{"formula": "Ga4Pb4GeS12", "sg": "No. 114", "xc": "BLYP", "lattice constant a [Å]": 13.285, "lattice constant c [Å]": 6.590, "observed": "a = 12.673, c = 6.128 Å (tetragonal)"}
{"formula": "V4KO10", "sg": "No. 63", "xc": "MS2", "lattice constant a [Å]": 3.648, "lattice constant b [Å]": 11.493, "lattice constant c [Å]": 18.994, "observed": "a = 3.678, b = 11.612, c = 18.633 Å (diffraction, on the paper's own axes)"}
{"formula": "WOF4", "sg": "P-1", "xc": "r2SCAN+D4", "lattice constant a [Å]": 5.001, "lattice constant b [Å]": 8.573, "lattice constant c [Å]": 8.596, "cell angle α [degrees]": 112.49, "cell angle β [degrees]": 93.91, "cell angle γ [degrees]": 94.10}
{"formula": "Sn3NaK3Se8", "sg": "No. 125", "xc": "BEEF-vdW", "lattice constant a [Å]": 8.421, "lattice constant c [Å]": 13.991}
{"formula": "ZnEu2BaO5", "sg": "No. 62", "xc": "DFT (PBE)", "lattice constant a [Å]": 12.610, "lattice constant b [Å]": 5.818, "lattice constant c [Å]": 7.283, "observed": "a = 7.179, b = 12.536, c = 5.791 Å (orthorhombic green phase (BaY2CuO5 type), (Pbnm setting, x-ray powder Rietveld refinement, on the paper's own axes)"}
{"formula": "YAu3", "sg": "Pmmn", "xc": "optB86b-vdW", "lattice constant a [Å]": 5.006, "lattice constant b [Å]": 6.151, "lattice constant c [Å]": 5.111}
{"formula": "cadmium thiogallate (Ga2CdS4)", "xc": "hybrid DFT (HSE06)", "lattice constant a [Å]": 5.608, "lattice constant c [Å]": 10.284, "observed": "a = 5.577, c = 10.08 Å (defect chalcopyrite, 298 K)"}
{"formula": "Ti2InC", "sg": "P63/mmc", "xc": "RPBE", "lattice constant a [Å]": 3.167, "lattice constant c [Å]": 14.346, "observed": "a = 3.133, c = 14.1 Å (211 MAX phase, hexagonal, powder, 300 K, synchrotron XRD)"}
{"formula": "RbTiO(PO4)", "sg": "Pna21", "xc": "r2SCAN+D4", "lattice constant a [Å]": 12.944, "lattice constant b [Å]": 6.507, "lattice constant c [Å]": 10.524, "observed": "a = 12.995, b = 6.518, c = 10.582 Å (diffraction, on the paper's own axes)"}
{"formula": "AlCr2C MAX phase", "xc": "revTPSS", "lattice constant a [Å]": 2.824, "lattice constant c [Å]": 12.673, "observed": "a = 2.86, c = 12.82 Å (H phase)"}
{"formula": "Ag2NbS8P2", "sg": "No. 62", "xc": "PBE+D3", "lattice constant a [Å]": 12.039, "lattice constant b [Å]": 26.486, "lattice constant c [Å]": 6.706, "observed": "a = 12.219, b = 26.372, c = 6.752 Å (diffraction, on the paper's own axes)"}
{"formula": "witherite (BaCO3)", "sg": "No. 62", "xc": "RPBE", "lattice constant a [Å]": 6.796, "lattice constant b [Å]": 5.417, "lattice constant c [Å]": 9.042, "observed": "a = 6.428, b = 5.313, c = 8.896 Å (diffraction, on the paper's own axes)"}
{"formula": "Laves phase Bi2Cs", "xc": "r2SCAN+D4", "lattice constant a [Å]": 9.741, "observed": "a = 9.76 Å (C15 Cu2Mg type)"}
{"formula": "CuSO4·5H2O", "sg": "P-1", "xc": "optB88-vdW", "lattice constant a [Å]": 5.999, "lattice constant b [Å]": 6.031, "lattice constant c [Å]": 10.700, "cell angle α [degrees]": 77.64, "cell angle β [degrees]": 82.38, "cell angle γ [degrees]": 73.03, "observed": "a = 5.968, b = 6.096, c = 10.637 Å (single crystal, 100 K, single-crystal X-ray diffraction, on the paper's own axes)"}
{"formula": "vacancy-ordered double perovskite Cs2TeI6", "xc": "SCAN", "lattice constant a [Å]": 11.829, "observed": "a = 11.7 Å"}
{"formula": "VNdO4", "sg": "No. 141", "xc": "vdW-DF-cx", "lattice constant a [Å]": 7.347, "lattice constant c [Å]": 6.416, "observed": "a = 7.331, c = 6.436 Å (zircon, powder XRD Rietveld)"}
{"formula": "SrB6", "sg": "No. 221", "xc": "r2SCANh", "lattice constant a [Å]": 4.185, "observed": "a = 4.2 Å (CaB6 type (D21))"}
{"formula": "B20 RuGe", "sg": "P213", "xc": "DFT (PBEsol)", "lattice constant a [Å]": 4.830, "observed": "a = 4.846 Å (FeSi type, x-ray diffraction)"}
{"formula": "rock-salt YbSe", "xc": "vdW-DF2", "lattice constant a [Å]": 6.043, "observed": "a = 5.932 Å (NaCl type, 298 K)"}
{"formula": "full-Heusler GaVMn2", "xc": "B3LYP", "lattice constant a [Å]": 6.245, "observed": "a = 5.905 Å (L21, 298 K)"}
{"formula": "CrB-type NiB", "xc": "hybrid DFT (HSE06)", "lattice constant a [Å]": 2.871, "lattice constant b [Å]": 7.355, "lattice constant c [Å]": 2.967, "observed": "a = 2.925, b = 7.396, c = 2.966 Å (diffraction, on the paper's own axes)"}
{"formula": "Sc2Cu2Sr3O5S2", "sg": "No. 139", "xc": "AM05", "lattice constant a [Å]": 4.046, "lattice constant c [Å]": 25.732, "observed": "a = 4.07, c = 26.02 Å (powder X-ray diffraction)"}
{"formula": "Si2ON2", "sg": "Cmc21", "xc": "MS2", "lattice constant a [Å]": 8.884, "lattice constant b [Å]": 5.496, "lattice constant c [Å]": 4.849, "observed": "a = 8.843, b = 5.473, c = 4.835 Å (on the paper's own axes)"}
{"formula": "rock-salt EuS", "xc": "r2SCAN+D3", "lattice constant a [Å]": 5.834, "observed": "a = 5.968 Å (rocksalt, 298.15 K)"}